Computed values

Crystal; Symmetry; System; experiment; Functional; Remark; Result
ZrO2: monoclinic ZrO2 with 1 Nb added, and 2 O and 1 Zr removed, in charge state +2, structure af058a; -; -; -; DFT (r2SCAN); -; energy relative to the initial configuration -0.41 eV
GaSb grown in a hydrogen ambient (10^−1 bar, 700 °C, anion share 0.5) with Zn at a doping level of 10^17.3 cm⁻³ and given a post-growth anneal at 700 °C; -; -; -; VASP (PBEsol with hybrid band edges); in holes, at the solubility limit; doping limit in cm⁻³ (log10) 20.33
hexagonal LaAuSi; P-6m2; -; -; r2SCAN+rVV10; -; "largest local moment 0.04 Bohr magnetons; magnetic polarization J 0.03 T; abs((N_↑ − N_↓)/(N_↑ + N_↓)) at EF 18 %; FM stabilisation energy against the most favourable competing order 2 meV per magnetic atom"
tetragonal WSi2; I4/mmm; -; volume 13.48 Å³/atom (diffraction); DFT (LDA); -; volume per atom 13 Å^3/atom
Li2GeO3; Cmc21; -; density 3.5 g/cm³ (single crystal, 293 K, ultrasonic velocity); DFT (r2SCAN); -; "mass per unit volume 3.53 g/cm³; E_compound − E_competing phases 5 meV/atom; cohesive energy (E_coh) 4.72 eV atom⁻¹"
Ba3BiBO3; P63/mmc; (10-12) surface; -; r2SCAN+rVV10; -; surface energy γ 0.8 J m⁻²
Si: silicon with 3 O added and 1 Si removed, structure dd0155; -; -; -; our DFT code (PBEsol); -; energy relative to the initial configuration 1.08 eV
Al2O3: the α-Al2O3(0001) surface with 2 Cl and 2 H added, structure 010bfa; -; -; -; our DFT code (PBEsol); -; energy relative to the initial configuration 0.65 eV
Be-ZIF with F at the 2-position and H at the 4- and 5-positions of the linker; -; -; -; our DFT code (PBE-D4); -; "static dielectric constant εs 2.06; volumetric mass density 0.966 g/cm³; maximum inscribed sphere diameter 10.1 Å"
PdCu7; Fm-3m; -; -; DFT-PBE; -; magnetic moment per atom 0.0 μ_B/atom
AgCdInS3; P1; compare: mixture; -; LDA against the same mixture; -; ΔE_LDA vs. competing-phase mixture 11 meV/atom
orthorhombic Hf3P2; Pnma; (101)-oriented surface; -; DFT (r2SCAN); -; surface energy γ 1.9 J m⁻²
cubic LaRh; Fm-3m; (311)-oriented surface; -; DFT-PBE; perhaps lowered by a distortion; surface energy γ 0.7 J m⁻²
tetragonal CsAu4InS4; P42/nmc; -; -; r2SCAN+rVV10; -; volume per atom 29 Å^3/atom
rhombohedral Ru2Ir2B3; R3m; -; -; DFT (r2SCAN); -; volume per atom 11 Å^3/atom
tetragonal MgAs4; P41212; -; density 4.62 g/cm³; DFT (r2SCAN); -; "mass per unit volume 4.58 g/cm³; cohesive energy (E_coh) 2.94 eV atom⁻¹"